[r2SCAN] rhombohedral KCuZnF6 (space group R-3): net magnetic moment μ = 0.0 μB per atom
[r2SCAN+U] LiNiScAsO6 (space group R3): crystallographic density Dx = 4.75 g/cc
[r2SCAN] cubic Sc2FeGa (space group Fm-3m): net magnetic moment μ = 0.0 μB per atom
[r2SCAN+U] cubic SrMnO3: largest local moment = 2.51 Bohr magnetons, μ_0M_s = 0.00 T, energy by which FM order is favored over the best competing order = -68 meV per magnetic atom [expt.: ordered moment = 2.6 μB (cubic perovskite, for Mn)]
[PBE] orthorhombic Mn2Fe7Pt3Si8 (space group Pmmm): E_form = -0.5 eV per atom
[DD-r2SCANH] monoclinic Na2MgSiO4 (space group Pc): difference between the lowest direct and fundamental band gaps (E_dir − Eg) in DD-r2SCANH = 0.11 eV
[HSE06] monoclinic ordered Hf0.5Ti0.5Se3 (space group Pm): computed minimum direct band gap = 1.02 eV
[r2SCAN+rVV10] hexagonal La2NiMnO6 (space group P63/mmc): volume = 12 Å³ per atom
[r2SCAN] monoclinic Cu3Mn3Ta2O12 (space group Cm) (remark: the magnetic order is undecided): largest local moment = 4.15 Bohr magnetons, μ_0M_s = 0.00 T, magnitude of the spin polarization at the Fermi level = 100 %
[r2SCAN] tetragonal La2CuAgSb4 (space group P-4m2): E_form = -0.8 eV per atom
[r2SCAN] trigonal LaLu2Pt2 (space group P3m1): computed band gap = 0.0 eV
[r2SCAN] tetragonal KCuMnS2 (space group I-4m2): E_form = -1.0 eV per atom
[r2SCAN+U+rVV10] trigonal TlMoCl6 (space group P-31m): net magnetic moment μ = 0.0 μB per atom
[optB86b-vdW] rhombohedral YOCl: volume = 19 Å³ per atom [expt.: YOCl (P4/nmm): volume = 16.75 Å³/atom (diffraction)]
[r2SCAN+rVV10] hexagonal Eu3Be3Si2As (space group P-6m2): volume = 19 Å³ per atom
[r2SCAN] orthorhombic LaWMo3N5 (space group Pmmm): modulus of rigidity = 172 GPa, elastic modulus = 419 GPa
[r2SCAN] tetragonal ReAlGe (space group P4/mmm): volume = 14 Å³ per atom
[r2SCAN] ScCo2In (space group Fm-3m): crystallographic density Dx = 7.48 g/cc, energy relative to competing phases = 58 meV atom⁻¹, cohesion energy = 4.19 eV per atom, N(EF) = 0.55 per eV per atom
[r2SCAN+rVV10] monoclinic Ac2ThSnSe3 (space group Cc): E_form = -1.8 eV per atom
[HSE06] Cu3TaSeS3 (space group R3m): E_form = -0.7 eV per atom
[DD-r2SCANH with spin-orbit coupling] orthorhombic Tl2Ba2O5 (space group Pnma): computed band gap = 1.6 eV
[PBE] monoclinic Cu4NiSi2S7 (space group C2): volume = 18 Å³ per atom [expt.: volume = 17.69 Å³/atom (diffraction)]
[r2SCAN] tetragonal MnFe4SiB2 (space group I4/mcm): largest local moment = 2.59 Bohr magnetons, μ_0M_s = 1.63 T, magnitude of the spin polarization at the Fermi level = 18 %, energy by which FM order is favored over the best competing order = 53 meV per magnetic atom [expt.: MnFe4SiB2 (alloy, tetragonal Cr5B3 type, I4/mcm): saturation moment per atom = 1.065 μB (5 K, SQUID magnetometry)]
[RPBE against the same structure] NaMnF4 (space group C2/m), compare: structure: E − E_ref (RPBE, ref: lower-energy structure in the trial report) = 10 meV atom⁻¹